Simulation summary

Calculations on Ba4CCu3O9 in Imm2, orthorhombic with r2SCAN+U yield a cell volume per atom of 14.7 Å^3/atom. Calculations on CuLuS3Sr in Cmcm, orthorhombic with r²SCAN yield a cell volume per atom of 21.1 Å^3/atom. Experimentally, it has a volume of 21.15 Å³/atom (298 K, diffraction). Calculations on MgMnN5W3 in P6_3mc, hexagonal with r²SCAN yield a cell volume per atom of 10.0 Å^3/atom. With r2SCAN+rVV10, we obtain for Cs2InIrSe2Te2 in R-3m, rhombohedral a cell volume per atom of 30.3 Å^3/atom. Calculations on Al9Mn3Y2 in Cmcm, orthorhombic with r²SCAN yield a cell volume per atom of 17.0 Å^3/atom. Calculations on O8SnTi3 in Immm, orthorhombic with HSE06 yield a cell volume per atom of 10.7 Å^3/atom. With r²SCAN, we obtain for CaLa4N2O14Th in P-1, triclinic a cell volume per atom of 15.9 Å^3/atom. Calculations on F12HgNa2Sn2 in R-3, rhombohedral with r2SCAN+rVV10 yield a cell volume per atom of 14.0 Å^3/atom.